| Compound | Symmetry | Case | Functional | Volume per atom [A^3/atom] | experiment |
|---|---|---|---|---|---|
| AgIn2Sn2 | I4mm | -1.5% biaxial strain in the (001) plane | SevenNet-0 (machine-learned potential) | 26 | - |
| SnGeSi2O8 | Pm, No. 6 | at 5 GPa | PBE | 9 | - |
| rock-salt zirconium carbide | Fm-3m, No. 225 | - | PBEsol | 13 | volume 12.98 Å³/atom (298 K, diffraction) |
| NbNiAl2 | I-4m2, No. 119 | +2% uniaxial strain along [100] | MACE-MPA-0 (machine-learned potential) | 15 | - |
| TaCrP2 | P3m1, No. 156 | - | MACE-MPA-0 (machine-learned potential) | 18 | - |
| Ga5AlN6 | Cm, No. 8 | +0.8% biaxial strain in the (010) plane | PBEsol | 11 | - |
| SiGe5N8 | Pm, No. 6 | -1% biaxial strain in the (010) plane | PET-OMAD-S+D3(BJ) (machine-learned potential) | 12 | - |
| BeSnCTe | I212121 | - | MACE-MPA-0 (machine-learned potential) | 19 | - |
| CdPbSSe | R3m, No. 160 | - | PBEsol | 24 | - |
| BaSrHf2O6 | P4/mmm | +0.8% biaxial strain in the (001) plane | MACE-MPA-0 (machine-learned potential) | 15 | - |
| Ti3Cr3Al2C4 | P3m1, No. 156 | - | PBE | 12 | - |
| L10 PdAu | - | - | r2SCAN | 16 | - |
| rock-salt NaF | Fm-3m | at 3 GPa | r²SCAN+rVV10 | 11 | NaF (Fm-3m) at ambient pressure: volume 12.44 Å³/atom (303 K, diffraction) |
| Pb3FeN3 | P6_3/m, No. 176 | - | LDA | 18 | - |
| rock-salt silver chloride | - | +1.6% biaxial strain in the (111) plane | PBE | 22 | unstrained AgCl (Fm-3m): volume 21.33 Å³/atom (diffraction) |
| GaScAl2O6 | R3, No. 146 | -1% biaxial strain in the (0001) plane | PET-MAD-S 1.6 (machine-learned potential) | 9 | - |
| antifluorite lithium telluride | - | - | PBE | 23 | volume 22.93 Å³/atom (diffraction) |
| HfRhGe | P-62m, No. 189 | - | r2SCAN | 16 | - |
| BeCd2HgTe4 | Pm, No. 6 | -0.75% biaxial strain in the (010) plane | PET-MAD-S 1.6 (machine-learned potential) | 31 | - |
| Zn4S3Se | P3m1 | +2% uniaxial strain along [11-20] | PET-OMat-S (machine-learned potential) | 21 | - |
| germanium difluoride | P2_12_12_1, No. 19 | +0.5% biaxial strain in the (100) plane | rev-vdW-DF2 | 16 | unstrained GeF2 (P212121): volume 16.73 Å³/atom (diffraction) |
| cubic perovskite strontium zirconate | - | +2% biaxial strain in the (111) plane | PBE | 15 | unstrained SrZrO3 (Pnma): volume 13.79 Å³/atom (diffraction) |
| In4PSb2As | Pm, No. 6 | - | MACE-MPA-0 (machine-learned potential) | 32 | - |
| HfZrN2 | P4/mmm, No. 123 | -1% biaxial strain in the (001) plane | LDA | 11 | - |